{"formula": "monazite lanthanum orthophosphate", "xc": "r²SCAN+D3", "average volume per atom [Å^3/atom]": 12.7, "observed": "volume 12.66 Å³/atom (diffraction)"}
{"formula": "Cu4O3", "sg": "#141", "xc": "PBE", "average volume per atom [Å^3/atom]": 12.3, "observed": "volume 12.09 Å³/atom (diffraction)"}
{"formula": "D019 yttrium trialuminide", "xc": "HSE06", "average volume per atom [Å^3/atom]": 19.7}
{"formula": "skutterudite cobalt triarsenide", "sg": "#204", "xc": "PBE0", "average volume per atom [Å^3/atom]": 17.0, "observed": "volume 17.20 Å³/atom (diffraction)"}
{"formula": "fluorite-type LuH2", "sg": "Fm-3m", "xc": "rev-vdW-DF2", "average volume per atom [Å^3/atom]": 10.4, "observed": "volume 10.62 Å³/atom (diffraction)"}
{"formula": "rhombohedral bismuth iodide", "xc": "r²SCAN+D4", "average volume per atom [Å^3/atom]": 44.1, "observed": "volume 42.23 Å³/atom (diffraction)"}
{"formula": "scheelite LLF", "xc": "optB86b-vdW", "average volume per atom [Å^3/atom]": 11.6}
{"formula": "cubic Laves phase Ir2Sc", "xc": "PET-OMat (a learned potential that was trained on PBE), at its own relaxed structure and not DFT's", "average volume per atom [Å^3/atom]": 16.9, "observed": "volume 16.53 Å³/atom (diffraction)"}